{"compound": "fluorite-type SnO₂", "method": "PBEsol+D3(BJ)", "formation energy from the elements [eV atom⁻¹]": -1.64, "measured": "SnO2 (P42/mnm): formation enthalpy -577.6 kJ/mol (298 K)"}
{"compound": "magnesium mercury zinc sulfide (Mg₃HgZn₄S₈)", "space_group": "P3m1", "method": "DFT (PBEsol)", "calculated minimum direct energy gap [eV]": 1.137}
{"compound": "barium uranium magnesium sulfide (Ba₂UMgS₆)", "space_group": "Fm3̄m", "method": "SevenNet-l3i5 (machine-learned potential)", "lowest Γ-point phonon frequency excluding acoustic modes (imaginary reported as negative) [cm-1]": -75.97}
{"compound": "hafnium oxide (HfO₂)", "space_group": "Pmn2₁", "system": "sheared by +2.25% between the [100] and [010] axes", "method": "LDA (VWN)", "calculated minimum direct energy gap [eV]": 3.978, "measured": "unstrained HfO2 (monoclinic, P21/c): smallest direct gap 5.61 eV (powder, 300 K, diffuse reflectance)"}
{"compound": "calcium silver silicide (CaAg₂Si₂)", "space_group": "I4/mmm", "system": "ε_biax = +2.4% in the (100) plane, all other strains zero", "method": "vdW-DF-C09", "density of states within about 0.2 eV of the Fermi energy [states/eV per atom]": 0.292, "strain energy per atom [meV atom⁻¹]": 14.00, "average of the two in-plane principal stresses (tension taken as positive) [GPa]": 4.570}
{"compound": "CsClF₂", "space_group": "R3̄m", "method": "HSE06 hybrid DFT", "remark": "doubtful: it relaxed to a cell whose proportions differ from the given one's by over 8%", "calculated energy gap [eV]": 5.62}
{"compound": "intermetallic VW₇", "space_group": "P4/mmm", "method": "PET-OMat-S (machine-learned potential)", "bulk elastic modulus [GPa]": 282}
{"compound": "vanadium hafnium platinum sulfide (VHf₂Pt₂S₁₀)", "space_group": "P3̄m1", "method": "r²SCAN+D3(BJ)", "largest on-site spin moment [Bohr magnetons]": 1.324}
{"compound": "sodium oxide (Na₂O)", "space_group": "Fd3̄m", "system": "under biaxial strain of -2% in the (111) plane", "method": "TASK", "calculated minimum direct energy gap [eV]": 2.921}
{"compound": "intermetallic Ru₃CoAl₄", "space_group": "I4/mmm", "method": "DFT-LDA", "density of states within about 0.2 eV of the Fermi energy [states/eV per atom]": 0.640}
{"compound": "tin hafnium sulfide (Sn₂HfS₆)", "system": "nanosheet, in the Sn₂PtS₆ lattice", "method": "DFT (PBEsol)", "ionization potential [eV]": 6.55}
{"compound": "Ti5N4", "space_group": "R-3m", "system": "on the lattice of Hf5N4", "method": "v2-sregTM", "remark": "doubtful: a control may not isolate what it is meant to, or may not be quite as described", "density of states within about 0.2 eV of the Fermi energy [states/eV per atom]": 0.724}